DFT results

Crystal & Space group & Case & measured & Method & Remark & Result \\
\hline
Al$_2$GaIn$_2$P$_5$ & No. 8 & (001)-plane biaxial strain: -2% & - & AM05 & - & orientationally averaged effective hole mass (harmonic average) 0.253 m_e \\
SnSi$_4$C$_2$Ge$_3$ & No. 8 & under uniaxial strain of +2% in the [001] direction & - & GGA-PBE & - & longest Sn–X distance (X = first-shell neighbor) 2.251 Å; average transverse strain -0.382 % \\
GePb$_3$C$_3$Sn & No. 25 & - & - & GGA-PBEsol & - & volume 20.4 Å³/atom \\
Fe3Pd5Ag2 & C2/m & - & - & GGA-PBE & - & volume 15.0 Å³/atom \\
Sn$_8$AuNi & No. 21 & (001)-plane biaxial strain: +2% & - & r²SCAN & - & DOS within ~0.2 eV of E$_F$ 0.418 states/eV per atom; half-trace of the in-plane stress tensor (compression negative) 2.071 GPa \\
Hf$_2$ZnMgO$_6$ & No. 146 & (11$\bar{2}$0)-plane biaxial strain: +0.5% & - & PET-OMat-S+D3(BJ) (machine-learned potential) & - & volume 11.6 Å³/atom \\
GaIn$_2$Sb$_3$ & No. 156 & - & - & LDA & - & ρ 5.796 g/cc; mean NN distance 2.710 Å; length of lattice vector a 4.474 Å; lattice parameter c 10.98 Å; average nearest-neighbor distance at the 4-coordinate Sb site 2.743 Å \\
TiSi & No. 65 & - & - & GGA-PBEsol & - & DOS within ~0.2 eV of E$_F$ 0.563 states/eV per atom; mean magnitude of the group velocity on the Fermi surface 4.607 10⁵ m/s \\
Mg$_3$Sr & No. 194 & (0001) biaxial strain, ε$_∥$ = +2.25%, ε$_⊥$ = 0 & - & GGA-PBEsol & - & DOS within ~0.2 eV of E$_F$ 0.687 states/eV per atom; half-trace of the in-plane stress tensor (compression negative) 1.323 GPa \\
WTiSi$_4$ & No. 38 & under uniaxial strain of -2% in the [100] direction & - & PET-MAD-S 1.6 (machine-learned potential) & - & ΔE vs. the undeformed cell 2.706 meV/atom; uniaxial stress σ (positive in tension) -2.944 GPa \\
Co$_2$MoTiSi$_2$ & No. 26 & - & - & SevenNet-0 (machine-learned potential) & - & volume 12.9 Å³/atom \\
Al$_2$Sc$_3$N$_5$ & No. 12 & (100)-plane biaxial strain: +1.5% & - & PET-OMAD-S (machine-learned potential) & - & volume 10.3 Å³/atom \\
Ni$_2$SeO & No. 123 & - & - & GGA-PBEsol & doubtful & magnetization M 0.14 μB per atom \\
Li2GaAlGe2 & R3m & - & - & HSE06 & - & calculated E$_{gap}$ 0.48 eV \\
alpha-Si$_3$N$_4$ & No. 159 & at 1.5 GPa & Si3N4 (P31c) at ambient pressure: volume = 10.49 Å³/atom (diffraction) & GGA-PBE & - & volume 10.6 Å³/atom \\
HfSO5 & Pnma & - & - & PBE0 & - & calculated E$_{gap}$ 6.52 eV \\
Ge$_2$ZrNbO$_6$ & No. 25 & - & - & GGA-PBEsol & - & E$_f$ -2.08 eV/atom \\
antifluorite OsK$_2$Br$_6$ & - & - & - & LDA & - & DOS within ~0.2 eV of E$_F$ 0.633 states/eV per atom; spin polarisation of the electronic states near the Fermi level -41.60 %; highest spin moment of any atom 1.182 μB \\
AlSc$_2$YN$_4$ & No. 12 & (100) biaxial strain, ε$_∥$ = +2%, ε$_⊥$ = 0 & - & GGA-PBE & - & ΔE vs. the undeformed cell 12.36 meV/atom; half-trace of the in-plane stress tensor (compression negative) 8.264 GPa \\
SnGeS$_2$ & No. 9 & - & - & r2SCAN+rVV10 & doubtful: it includes the strain energy of another functional's geometry & E$_f$ -0.44 eV/atom \\
Si$_2$GeSn & No. 160 & under uniaxial strain of +1.6% in the [1$\bar{1}$00] direction & - & r²SCAN & - & calculated E$_{gap}$ 0.00 eV \\
Na6Sn2S7 & C2/c & -1.5% biaxial strain in the (100) plane & unstrained Na6Sn2S7 (C2/c): volume = 24.72 Å³/atom (diffraction) & PET-OMAD-S (machine-learned potential) & - & volume 24.1 Å³/atom \\
LiCNi$_3$ & No. 221 & - & - & GGA-PBE & - & lowest zone-center optical phonon frequency (negative if imaginary) 136.1 1/cm \\
MoZrN$_2$ & No. 166 & (0001)-plane biaxial strain: +1.5% & - & RPBE & - & DOS within ~0.2 eV of E$_F$ 0.579 states/eV per atom \\